Rb$_{2}$Ni$_{3}$S$_{4}$ (Fmmm), -0.75% strain applied along the [010] axis by LAK => computed E$_{g}$^dir 1.437 eV
CoNiB$_{2}$ (P4/mmm) by MACE-MPA-0 (machine-learned potential) => stiffness matrix element C44 133.0 GPa, Poisson's ratio (Voigt–Reuss–Hill average) 0.337, isotropic aggregate V$_{P}$ 8.475 km/s, S-wave velocity of the polycrystalline material 4.202 km/s, Debye characteristic temperature from elastic data 712.0 K
TiMoC (R3m) by r2SCAN meta-GGA => density of states N(E) averaged over approximately E$_{F}$ ± 0.2 eV 0.683 states/eV per atom, ⟨v$_{F}$⟩ 2.632 10⁵ m/s
InGa4P2As3 (R3m) by revPBE+D3(BJ) => computed energy gap 0.7 eV
In$_{2}$SeS (Pm), -2% strain applied along the [100] axis by PBE+D3(BJ) (remark: doubtful) => average ε$_{∞}$ 7.745, polarization-averaged long-wavelength refractive index 2.783
Li$_{3}$Fe$_{4}$CdO$_{8}$ (C2/m) by PBE+U => computed gap between occupied and unoccupied bands at the sampled k-points (may overestimate the band gap, reported as 0 below 0.1 eV) 0.11 eV
Sn$_{2}$TiS$_{6}$, 2D sheet by DFT (PBEsol) => ionization potential (IP) 6.7 eV
TlGaSSe, sheet by DFT (PBEsol) => mean distance to the closest neighbouring atom 2.519 Å, height difference Δz between the highest and lowest atoms 5.073 Å, cell length a 3.809 Å, average of the 4 shortest interatomic distances from the Tl site 2.638 Å
IrCo$_{2}$NiSi$_{4}$ (Pm) by r2SCAN meta-GGA => V/N 12 Å³/atom
InAlPAs (R3m), +2% equibiaxial strain in (0001) by HSE06@PBE => computed E$_{g}$^dir 1.426 eV
TiZrO4 (P21) by GLLB-SC (remark: doubtful) => hole conductivity effective mass (directional harmonic mean) 2.633 mₑ
cadmium pyrovanadate (C2/m) by r2SCAN meta-GGA => shortest O–X distance (X in the first shell) 1.702 Å, d$_{max}$ from O to its first coordination shell 1.762 Å
BaTaO$_{3}$ (Pm-3m) by r2SCAN meta-GGA => V/N 14 Å³/atom
CeRh2As2 (P4/nmm) by MACE-MPA-0 (machine-learned potential) => E$_{form}$ -0.9 eV atom⁻¹
AuCo4GaS8 (F-43m), at 4 GPa by HSE06 hybrid DFT => computed E$_{g}$^dir 2.066 eV
GaTe (R3m) by HSE06@PBE => computed energy gap 0.5 eV [experiment: GaTe (layered, C2/m): band gap 1.66 eV (300 K)]
GeSSe (P-3m1) by rVV10 => computed energy gap 0.0 eV
WCrGa$_{8}$ (C2/m) by PET-OMat-S (machine-learned potential) => lowest zone-center optical phonon frequency (negative if imaginary) 54.79 cm⁻¹
WCrO$_{6}$ (P4/mmm), -2% equibiaxial strain in (001) by WC => magnetic moment per atom 0.0 μB/atom
ScGa$_{2}$AlN$_{4}$ (P3m1), external pressure of 4 GPa by DFT (PBE) (remark: without LO-TO splitting) => maximum zone-center phonon frequency (no LO-TO splitting) 761 cm⁻¹
Hg2STe (P3m1), +2% uniaxial strain along [0001], other dimensions held by DFT (PBEsol) => computed energy gap 0.0 eV
B$_{2}$NP (R3m) by DFT (PBE) => V/N 9 Å³/atom
27R-silicon carbide by DFT (PBEsol) => m$_{e}$* 0.39 mₑ [experiment: SiC (phase not stated): electron mass 0.6 m_e]
Pb2ScNbO6 (P4/mmm), on the lattice of Ca2ScNbO6 by revTPSS => computed energy gap 1.2 eV [experiment: unstrained Pb2ScNbO6 (alloy, Pm-3m): band gap 3.2 eV (optical absorption edge)]
NbCr$_{2}$RuCN (Pm) by DFT (PBE) => cell length a 6.117 Å, cell length b 3.083 Å, lattice parameter c 7.107 Å, density 8.029 g/cm3, mean distance to the closest neighbouring atom 1.969 Å, conventional unit cell angle β 90.78 deg
Cs$_{6}$MnFeO$_{5}$ (Cm) by PBE+U => cell length a 7.589 Å, cell length b 12.65 Å, lattice parameter c 7.501 Å, conventional unit cell angle β 95.30 deg
W2S3Se, sheet by DFT (PBEsol) => computed energy gap 1.8 eV
Ge3SnS8 (P-4m2), on the lattice of Hf3SnS8 by DFT (PBE) => computed energy gap 0.0 eV
La$_{2}$TiGaO$_{6}$ (P4/mmm) by DFT (PBEsol) => magnetic moment per atom 0.1 μB/atom
BiGaO$_{3}$ (R-3) by SevenNet-0+D3(BJ) (machine-learned potential) (remark: doubtful: it relaxed to a cell whose proportions differ from the given one's by over 8%) => lowest zone-center optical phonon frequency (negative if imaginary) 97.74 cm⁻¹
cubic perovskite barium zirconate, +0.75% equibiaxial strain in (001) by PBE0 => computed energy gap 5.3 eV [experiment: unstrained BaZrO3 (cubic perovskite, Pm-3m): band gap 4.76 eV (UV-visible transmittance)]
PbCdPF (P4/nmm) by rVV10 => stiffness matrix element C33 68.25 GPa, stiffness matrix element C44 6.48 GPa, Poisson's ratio (Voigt–Reuss–Hill average) 0.383